Simulation summary

Calculations on ThCu4Au (F-43m) with isotropic Eliashberg theory in r2SCAN yield a superconducting temperature by isotropic Eliashberg theory of 0.0 K.

With a fit to the RPA's screening (on r2SCAN's bands), we obtain for YHfF<sub>7</sub> (P2<sub>1</sub>) an inverse range of the screening of 1.39 Å⁻¹.

Calculations on Lu<sub>3</sub>AlN<sub>2</sub> (P6<sub>3</sub>/mmc) with r2SCAN meta-GGA yield a formation energy of -1.44 eV per atom.

Calculations on K2MnSe2 (Ibam) with HSE06 hybrid DFT yield a theoretical band gap of 3.18 eV.

Calculations on HfTi2O6 (C2/m) with r2SCAN meta-GGA yield a volume of 11.5 Å³ per atom.

As measured, Bi3SbO7 (P-1) has a volume of 14.88 Å³/atom (diffraction). Calculations on Bi<sub>3</sub>SbO<sub>7</sub> (P-1) with r2SCAN meta-GGA yield a volume of 15.0 Å³ per atom.

With r2SCAN meta-GGA, we obtain for Y<sub>3</sub>NiGa<sub>10</sub> (Pmmm) a formation energy of -0.59 eV per atom.

With r2SCAN meta-GGA, we obtain for Cu3Au-type LiAu<sub>3</sub> a root-mean-square Fermi velocity of 9.46 10⁵ m/s, a plasma frequency along a of 6.65 eV, a plasma frequency along b of 6.65 eV and a plasma frequency along c of 6.65 eV.

With HSE06+D3, we obtain for ordered SnTe<sub>0.8</sub>S<sub>0.2</sub> (R3m) a density of 6.59 g/cm³.

Calculations on Hf<sub>2</sub>Ir<sub>6</sub>B (Fm-3m) with r2SCAN meta-GGA yield a volume of 14.5 Å³ per atom.

Calculations on Er<sub>3</sub>Rh<sub>3</sub>Ga<sub>8</sub> (Immm) with r2SCAN meta-GGA yield a volume of 17.5 Å³ per atom.

With r2SCANh, we obtain for RaZr<sub>6</sub>O<sub>13</sub> (P-1) a static dielectric constant of 24.5.

Experiment gives Sc2Si2O7 (C2/m) a refractive index of 1.809 (thortveitite, single crystal, at 589 nm, greatest principal value). Calculations on thortveitite-type Sc<sub>2</sub>Si<sub>2</sub>O<sub>7</sub> with PBE0, of the electrons alone, at long wavelengths yield a birefringence of 0.062 and a refractive index of 1.772.

Calculations on BaIn<sub>2</sub>P<sub>2</sub> (P6<sub>3</sub>/mmc) with r2SCAN+rVV10 yield a shear modulus of 35 GPa and a Young's modulus of 87 GPa.

Calculations on AgZn2InS4 (I-42m) with HSE06 hybrid DFT yield a static dielectric constant of 8.7.

Calculations on chalcopyrite MgSnAs2 (I-42d) with evGW0 yield a theoretical band gap of 1.50 eV.

Calculations on Ba<sub>6</sub>ZrO<sub>8</sub> (Fm-3m) with r2SCAN+rVV10 yield a shear modulus of 43 GPa and a Young's modulus of 109 GPa.

Calculations on (XeF2)(N2O4) (P-1) with r2SCAN, with a whole hole yield a cross-section at the first peak of the N K edge with a whole hole of 6.583 Mb, a first peak of the N K edge with a whole hole of 403.39 eV, a first inflection of the N K edge with a whole hole of 402.9 eV and a tallest peak of the N K edge with a whole hole of 403.4 eV.

With Boltzmann equation in r2SCAN+rVV10, with Na's mass set to 2, we obtain for NaSnP (P6<sub>3</sub>mc) (temperature: 300, grain: 20, mass of: Na, mass: 2.0) a mean lattice thermal conductivity at 300 K by the Boltzmann equation in r2SCAN, with one element's mass changed of 6.49 W/(m K), a lattice thermal conductivity in its best direction at 300 K by the Boltzmann equation in r2SCAN, with one element's mass changed of 8.38 W/(m K), a lattice thermal conductivity in its worst direction at 300 K by the Boltzmann equation in r2SCAN, with one element's mass changed of 2.71 W/(m K), a ratio of the best direction's lattice thermal conductivity to the worst's at 300 K by the Boltzmann equation in r2SCAN, with one element's mass changed of 3.09, a mean lattice thermal conductivity with one isotope of each element at 300 K by the Boltzmann equation in r2SCAN, with one element's mass changed of 6.93 W/(m K) and a mean width of the phonons, as a share of their frequency, at 300 K by the Boltzmann equation in r2SCAN, with one element's mass changed of 3.13 %.

With r2SCAN meta-GGA, we obtain for CaZn<sub>2</sub>F<sub>6</sub> (C2/m) a formation energy of -3.10 eV per atom.

With strained cells' stresses (r2SCAN), we obtain for Mg<sub>6</sub>Se<sub>5</sub>S (C2/m) a longitudinal modulus, as AMSET was given it of 133 GPa.

With r2SCAN+rVV10, we obtain for the (211) surface of Ca2Al2O5 (Ima2) a surface energy of 1.78 J/m².

With Boltzmann equation in the hybrid HSE06, with Yb's mass set to 40.1, we obtain for Ca<sub>2</sub>YbO<sub>3</sub> (P-3m1) (temperature: 300, mass of: Yb, mass: 40.1) a mean lattice thermal conductivity at 300 K by the Boltzmann equation in HSE06, with one element's mass changed of 18.26 W/(m K), a lattice thermal conductivity in its best direction at 300 K by the Boltzmann equation in HSE06, with one element's mass changed of 18.39 W/(m K), a lattice thermal conductivity in its worst direction at 300 K by the Boltzmann equation in HSE06, with one element's mass changed of 18.19 W/(m K), a ratio of the best direction's lattice thermal conductivity to the worst's at 300 K by the Boltzmann equation in HSE06, with one element's mass changed of 1.01, a mean lattice thermal conductivity with one isotope of each element at 300 K by the Boltzmann equation in HSE06, with one element's mass changed of 18.67 W/(m K) and a mean width of the phonons, as a share of their frequency, at 300 K by the Boltzmann equation in HSE06, with one element's mass changed of 1.79 %.

Calculations on the (110) face of MgZn<sub>2</sub>BeO<sub>4</sub> (I-42m) with r2SCAN meta-GGA yield a surface energy of 1.30 J/m².

With r2SCAN+rVV10, we obtain for LaWN3 (R3c) a formation energy of -1.29 eV per atom.

With r2SCAN meta-GGA, we obtain for the (20-21) face of SmCdGa (P-62m) a surface energy of 1.21 J/m².

Experiment gives La2Be2O5 (C2/c) a density of 6.061 g/cm³ (monoclinic, single crystal, X-ray density, X-ray diffraction). Calculations on La<sub>2</sub>Be<sub>2</sub>O<sub>5</sub> (C2/c) with r2SCAN meta-GGA yield a density of 6.07 g/cm³, an energy above competing phases of 10 meV/atom and a cohesive energy of 6.66 eV/atom.

With HSE06 hybrid DFT, we obtain for BaSrTa2O7 (Immm) a lattice thermal conductivity along a at 300 K by the Boltzmann equation in HSE06 of 5.67 W/(m K), a lattice thermal conductivity along b at 300 K by the Boltzmann equation in HSE06 of 4.56 W/(m K), a lattice thermal conductivity along c at 300 K by the Boltzmann equation in HSE06 of 1.80 W/(m K), a free path beyond which half of the heat is carried at 300 K by the Boltzmann equation in HSE06 of 10.8 nm, a mean lattice thermal conductivity with one isotope of each element at 300 K by the Boltzmann equation in HSE06 of 4.02 W/(m K) and a share of the heat-carrying phonons' scattering that is by four-phonon collisions at 300 K by the Boltzmann equation in HSE06 of 7.7 %.

Calculations on Hf<sub>2</sub>ZrO (P6<sub>3</sub>/mmc) with r2SCAN meta-GGA yield a density of 10.98 g/cm³, an energy above competing phases of 188 meV/atom, a cohesive energy of 6.61 eV/atom and a states at Fermi level of 0.69 per eV per atom.

Experiment gives CuGaGeS4 (tetragonal) a density of 3.88 g/cm³ (calculated from lattice parameters, X-ray). Calculations on CuGaGeS<sub>4</sub> (I-4) with HSE06 hybrid DFT yield a theoretical least direct gap of 2.82 eV, a density of 3.87 g/cm³ and an energy above competing phases of 18 meV/atom.

Calculations on Sc2Mo (Cmcm) with r2SCAN, for the best-conducting or the mean polarisation (remark: above a zero of ε1 at 0.87 eV that is too damped to count) yield an energy of the lowest plasmon for the best-conducting or the mean polarisation of 12.26 eV.

Calculations on Sr<sub>2</sub>Sn (Pnma) (donors: 5, acceptors: 5, bias: 0.3) with r2SCAN with spin-orbit coupling yield a theoretical excess of its least direct gap over that gap of 0.00 eV and a density-of-states mass of the n side's electrons of 0.37 mₑ.